Calculated properties

At the vdW-DF level, KYAg10 [P6/mmm] shows a computed band gap E_g of 0.0 eV.
According to PET-OMat-S (machine-learned potential), Ru2Pt2GeSi3 [Pm, No. 6] has a formation energy from the elements of -0.6 eV per atom.
At the PBEsol level, L10 FeNi (under biaxial strain of +2% in the (001) plane, other dimensions fixed) shows a net spin moment of 1.6 μB per atom. In the lab, unstrained FeNi (alloy, Fm-3m) shows a saturation moment per atom of 1.64 μB (magnetic induction).
At the PBE+D3(BJ) level, In3GaTeSe3 [Pm, No. 6] (-2.25% isotropic strain within the (001) plane) shows a computed lowest direct band-gap energy E_dir of 0.542 eV.
According to PBE, BST 50/50 [R3m, No. 160] (-1% isotropic strain within the (0001) plane) has a strain energy E_s of 2.664 meV per atom and an average in-plane stress (tensile positive) of -3.222 GPa.
According to r2SCAN, Ti8Mo4CN3 [P-3m1, No. 164] has a volume of 13 Å³/atom.
According to CHGNet 0.3.0 (machine-learned potential), Zr2N2O [P1, No. 1] has a volume of 13 Å³/atom.
According to PET-OMAD-S (machine-learned potential), Ta5WN6 [Pmm2, No. 25] has a formation energy from the elements of -1.2 eV per atom.
At the LDA level, 4H-germanium [P6_3/mmc, No. 194] (+3% isotropic strain within the (0001) plane) shows a volume of 23 Å³/atom. Measurements on unstrained Ge (Fd-3m) find a volume of 22.64 Å³/atom (298 K, diffraction).
According to PBEsol, gallium orthovanadate [Cmmm, No. 65] (at a pressure of 15 GPa) has a distance from O to its farthest first-shell neighbor of 1.969 Å and a ΔV/V_0 of -6.208 %.
At the PET-OMat-S (machine-learned potential) level, HfZrTi2Si4 [Pmmm] shows a formation energy from the elements of -0.5 eV per atom.
According to rigid-ion Morse (force field), SnSiO4 [Cmmm, No. 65] ([100]–[001] shear strain: +3.6%) has a strain energy E_s of 10.39 meV per atom and a shear stress of 9.165 GPa.
At the SCAN level, Ta2V2CN3 [P3m1, No. 156] shows an average DOS within approximately ±0.2 eV of the Fermi level of 0.367 states/eV per atom.
At the PBEsol level, CuMg4As3 [P-6m2, No. 187] (at a pressure of 4 GPa) shows an average DOS within approximately ±0.2 eV of the Fermi level of 0.251 states/eV per atom.
According to revPBE, In3Na5O4 [Pmm2] (+1% uniaxial strain along [010]) has a volume of 20 Å³/atom.
At the r2SCAN level, Hf4Ti3N7 [C2/m, No. 12] (+2% strain along [010], no Poisson relaxation) shows a mean NN distance of 2.172 Å, a shortest bond length from Ti to its first coordination sphere of 2.159 Å and a distance from Ti to its farthest first-shell neighbor of 2.283 Å.
According to PBE+D3(BJ), HfZr3S2Se6 [Pm] (remark: doubtful: the gap is so narrow that the bands may be inverted) has a m_e* of 0.42 m_e.
According to rSCAN, HfFeSe [F-43m, No. 216] (+2.4% strain along [111], no Poisson relaxation) has a DOS(E_F) of 0.054 states/eV per atom.
According to PET-OMat-S (machine-learned potential), CoPdNi2Ge4 [Pm, No. 6] (-2.4% isotropic strain within the (001) plane) has a volume of 14 Å³/atom.
At the PBEsol level, dipalladium silicide [P-62m, No. 189] (uniaxial strain ε = -1.2% along [1-100]) shows a computed band gap E_g of 0.0 eV. Experimentally, unstrained Pd2Si (P-62m) has a band gap of 0 eV (a metal, no gap).
At the PBEsol level, cobalt monosilicide [P2_13, No. 198] (in the RhSi lattice) shows a bulk modulus of 30 GPa. Measurements on unstrained CoSi (P213) find a bulk modulus of 207 GPa.
At the r2SCAN level, Ba2SnPbO6 [Fm-3m, No. 225] (remark: without LO-TO splitting) shows a maximum zone-center phonon frequency (no LO-TO splitting) of 719 cm-1.
According to RPBE, Co2Ni2VSi3 [Pm, No. 6] has an average DOS within approximately ±0.2 eV of the Fermi level of 0.534 states/eV per atom.
According to revPBE, Ge2ScGaTe5 [P3m1, No. 156] has an average DOS within approximately ±0.2 eV of the Fermi level of 0.368 states/eV per atom.